Calculations on beta-Sb$_{2}$Te$_{3}$ (space group #12) with PBE+D3 yield an atomic volume of 34 Å^3/atom. Experimentally, Sb2Te3 (R-3m) has a volume of 31.97 Å³/atom (302 K, diffraction). Calculations on Al$_{2}$Co$_{9}$Ge (space group #164) with DFT-PBEsol yield an atomic volume of 11 Å^3/atom. Calculations on C$_{2}$N$_{3}$Zr$_{5}$ (space group #12) (-0.75% uniaxial deformation along [100]) with SevenNet-0 (machine-learned potential) yield an atomic volume of 13 Å^3/atom. With PET-OMAD-S (machine-learned potential), we obtain for Cu$_{3}$Zn$_{2}$ (space group #166) ((0001)-plane biaxial strain: +3%) an atomic volume of 13 Å^3/atom. With DFT-PBEsol, we obtain for wurtzite CdS an atomic volume of 25 Å^3/atom. Measurements on it find a volume of 25.12 Å³/atom (diffraction). With PET-MAD-S 1.6+D3(BJ) (machine-learned potential), we obtain for In2Ga2SSe3 (space group P3m1) (+1.5% uniaxial strain along [1-100]) an atomic volume of 26 Å^3/atom. Calculations on TiSi2 (space group Immm) with PET-OMat-S (machine-learned potential) yield an atomic volume of 14 Å^3/atom. In experiments on TiSi2 (Fddd), the volume is 14.14 Å³/atom (diffraction). Calculations on MoN (space group #194) (under an applied pressure of 12 GPa) with DFT-PBE yield an atomic volume of 10 Å^3/atom. Experimentally, MoN (P63mc) at ambient pressure has a volume of 10.01 Å³/atom (diffraction). With DFT-PBEsol, we obtain for zinc-blende TeZn ((001)-plane biaxial strain: +1.6%) an atomic volume of 28 Å^3/atom. In the lab, unstrained TeZn (F-43m) shows a volume of 28.08 Å³/atom (diffraction). Calculations on O$_{3}$P$_{2}$ (space group #132) with DFT-PBEsol yield an atomic volume of 11 Å^3/atom. Measurements on O3P2 (P21/m) find a volume of 16.60 Å³/atom (diffraction). With DFT-r2SCAN, we obtain for AlF3 (space group Pm-3m) (+2% biaxial strain in the (001) plane) an atomic volume of 12 Å^3/atom. Measurements on unstrained AlF3 (R-3c) find a volume of 10.90 Å³/atom (diffraction). Calculations on rock-salt CTi with RPBE+SOC yield an atomic volume of 10 Å^3/atom. In the lab, it shows a volume of 10.13 Å³/atom (diffraction). Calculations on BiSe (space group #225) with vdW-DF-C09 yield an atomic volume of 29 Å^3/atom. Experiment gives it a volume of 26.87 Å³/atom (diffraction). With SevenNet-l3i5 (machine-learned potential), we obtain for Hf$_{2}$O$_{9}$Sr$_{3}$Zr (space group #123) an atomic volume of 14 Å^3/atom. Calculations on GeO$_{4}$Ti (space group #216) (under an applied pressure of 3 GPa) with MACE-MPA-0+D3(BJ) (machine-learned potential) yield an atomic volume of 22 Å^3/atom. Calculations on TaOS (space group Cmmm) (at 6 GPa) with DFT-PBE yield an atomic volume of 15 Å^3/atom. Calculations on tsumoite (BiTe) with GFN1-xTB (tight binding) yield an atomic volume of 31 Å^3/atom. In experiments on it, the volume is 33.94 Å³/atom (diffraction). With DFT (LDA), we obtain for Al$_{4}$Ni$_{3}$ (space group #12) (+1% uniaxial deformation along [010]) an atomic volume of 14 Å^3/atom. With DFT-PBEsol, we obtain for C$_{4}$Nb$_{5}$TiW$_{2}$ (space group #6) (-0.8% uniaxial deformation along [001]) an atomic volume of 13 Å^3/atom. With rigid-ion Morse (force field), we obtain for Mg2GeSiO6 (space group R3) an atomic volume of 10 Å^3/atom. With PET-OMat-S+D3(BJ) (machine-learned potential), we obtain for ordered Zr$_{0.5}$Ti$_{0.5}$O$_{2}$ (space group #8) ((001)-plane biaxial strain: +1%) (remark: doubtful) an atomic volume of 14 Å^3/atom. With PBE+D3, we obtain for Hg$_{3}$STe$_{2}$ (space group #156) an atomic volume of 32 Å^3/atom. With MACE-MPA-0+D3(BJ) (machine-learned potential), we obtain for ordered In$_{0.375}$Ga$_{0.5}$Al$_{0.125}$Se (space group #156) (+2% uniaxial deformation along [1-100]) an atomic volume of 27 Å^3/atom. Calculations on chalcopyrite CdSb$_{2}$Sn with DFT-PBEsol yield an atomic volume of 34 Å^3/atom. Calculations on CSiSnTa (space group #156) with DFT-r2SCAN yield an atomic volume of 17 Å^3/atom. With DFT-PBE, we obtain for Cd$_{6}$S$_{3}$Se$_{2}$Te (space group #123) (under an applied pressure of 2 GPa) an atomic volume of 23 Å^3/atom. Calculations on InS (space group #186) with DFT-PBEsol yield an atomic volume of 27 Å^3/atom. In the lab, InS (Pnnm) shows a volume of 23.29 Å³/atom (diffraction). Calculations on ordered HgS$_{0.25}$Se$_{0.25}$Te$_{0.5}$ (space group #111) with Stillinger-Weber (force field) yield an atomic volume of 30 Å^3/atom. With DFT-PBE, we obtain for γ-O$_{2}$Te ((001)-plane biaxial strain: +0.75%) an atomic volume of 17 Å^3/atom. Experimentally, unstrained O2Te (P212121) has a volume of 15.23 Å³/atom (diffraction). Calculations on ordered Ta$_{0.5}$Nb$_{0.5}$Al$_{3}$ (space group #12) ((001)-plane biaxial strain: +2.4%) with PET-MAD-S 1.6 (machine-learned potential) yield an atomic volume of 16 Å^3/atom. Calculations on Cu$_{5}$MgS$_{3}$Se$_{3}$ (space group #156) with DFT-r2SCAN yield an atomic volume of 20 Å^3/atom. Calculations on wurtzite CdSe (space group P63mc) with bond-order (force field) yield an atomic volume of 28 Å^3/atom. Experimentally, it has a volume of 28.05 Å³/atom (diffraction).